Simulation summary

## hcp Zn (P63/mmc), -2% uniaxial strain along [0001]
GGA-PBEsol results
volume per atom: 14 Å³/atom
experiment: unstrained Zn (P63/mmc): volume = 15.21 Å³/atom (diffraction)

## rhombohedral ZrBi₂PbO₆ (#146), R3-type order, 100% pairs of dissimilar atoms
LDA results
volume per atom: 15 Å³/atom

## hexagonal Lu (#194)
r²SCAN results
volume per atom: 29 Å³/atom
experiment: volume = 29.50 Å³/atom (diffraction)

## B3P2As (Cm)
r²SCAN results
volume per atom: 12 Å³/atom

## rhombohedral BiCsF₆ (#148), (0001) biaxial strain, ε = +0.5%
PET-OMat-S (machine-learned potential) results
volume per atom: 21 Å³/atom
experiment: unstrained BiCsF6 (R-3): volume = 18.78 Å³/atom (diffraction)

## trigonal CuPtCo (#156)
PET-OMat-S (machine-learned potential) results
volume per atom: 13 Å³/atom

## CoVS4 (Cmmm)
PW91 results
volume per atom: 16 Å³/atom

## monoclinic Ge₃Si₃N₈ (#6), (010) biaxial strain, ε = -0.8%
GGA-PBEsol results
volume per atom: 11 Å³/atom